PBEsol gives TaAgAl in Imma a volume of 16.0 A^3/atom.

PBEsol gives AlLaGe2 in P-3m1, trigonal a volume of 22.4 A^3/atom.

MACE-MPA-0 (machine-learned potential) predicts that dhcp Pd has a volume of 15.6 A^3/atom. In experiments on Pd (Fm-3m), the volume is 14.75 Å³/atom (diffraction).

PBEsol predicts that In2Ni2Sr in I4/mmm, tetragonal has a volume of 20.3 A^3/atom.

LDA gives Ni2PdPtSi2 in P4mm, tetragonal (-1.6% axial strain in the [001] direction) a volume of 12.2 A^3/atom.

HSE06 predicts that Sr7CaAs4 in R3m has a volume of 44.3 A^3/atom.

rVV10 gives CdSnTe2 in P3m1, trigonal ((0001) plane strained biaxially by +3%) a volume of 39.0 A^3/atom.

vdW-DF2 predicts that AuPS2 in Pm, monoclinic ((100) plane strained biaxially by +2%) has a volume of 25.8 A^3/atom.

PBEsol gives monoclinic TaBiBa2O6 a volume of 15.5 A^3/atom.

PBEsol predicts that Ca2Pd4SiGeAs2 in Amm2 has a volume of 18.0 A^3/atom.

r2SCAN+D3(BJ)-ATM predicts that Hf2PSe2 in R-3m has a volume of 22.0 A^3/atom.

TM predicts that Nb2WMo in P4mm has a volume of 16.6 A^3/atom.

mBEEF gives GaMgPt2 in P4/mmm, tetragonal a volume of 14.8 A^3/atom.

PET-OMat-S (machine-learned potential) predicts that SnIn2BeAs2P2 in C2, monoclinic has a volume of 24.5 A^3/atom.

PET-OMAD-S (machine-learned potential) gives LaSbS2F2 in Pmn21 a volume of 19.1 A^3/atom.

r²SCAN gives NiAs-type MgS a volume of 17.7 A^3/atom. In the lab, MgS (Fm-3m) shows a volume of 17.61 Å³/atom (diffraction).